Calculated properties

We ran r²SCAN+D3(BJ) on body-centered cubic rubidium and found that its volume is 92.2 Å³/atom. In experiments on it, the volume is 87.10 Å³/atom (5 K, diffraction).
We ran PET-MAD-S 1.6 (machine-learned potential) on Cd2YGe2 (P-3m1) and found that its volume is 23.2 Å³/atom.
When ordered Ba0.5Sr0.5HfO3 (P4/mmm) is calculated with PET-MAD-S 1.6+D3(BJ) (machine-learned potential), the volume is 14.1 Å³/atom.
We ran MACE-MPA-0+D3(BJ) (machine-learned potential) on Cd4Mg2Se3Te3 (P3m1) and found that its volume is 31.2 Å³/atom.
We ran CHGNet 0.3.0 (machine-learned potential) on sphalerite (zinc sulfide) (+1% (111) biaxial strain) and found that its volume is 20.5 Å³/atom. Measurements on unstrained ZnS (F-43m) find a volume of 19.84 Å³/atom (diffraction).
When Sn4GeSi3 (Pmm2) (+2.4% biaxial strain in the (010) plane) is calculated with rSCAN, the volume is 28.6 Å³/atom.
We ran DFT (r2SCAN) on HfZr2TiO8 (I-42m) (+0.5% uniaxial strain along [110]) and found that its volume is 11.0 Å³/atom.
We ran MACE-MPA-0+D3(BJ) (machine-learned potential) on ordered Sc0.5In0.25Ga0.125Al0.125N (Cm) (uniaxial strain ∥ [010]: +4.5%) and found that its volume is 11.3 Å³/atom.
We ran rigid-ion Morse (force field) on GeSi2O6 (C222) (-1% (001) biaxial strain) and found that its volume is 14.8 Å³/atom.
When Li2VBiO6 (R3) (+2% biaxial strain in the (0001) plane) is calculated with PET-OMAD-S (machine-learned potential), the volume is 11.3 Å³/atom.
When NbTi2HfO8 (Cmmm) is calculated with DFT-PBEsol, the volume is 11.2 Å³/atom.
We ran PET-OMAD-S+D3(BJ) (machine-learned potential) on K2PdCl4 (P4/mmm) (-0.75% biaxial strain in the (001) plane) and found that its volume is 26.1 Å³/atom. Experiment gives unstrained K2PdCl4 (P4/mmm) a volume of 28.77 Å³/atom (diffraction).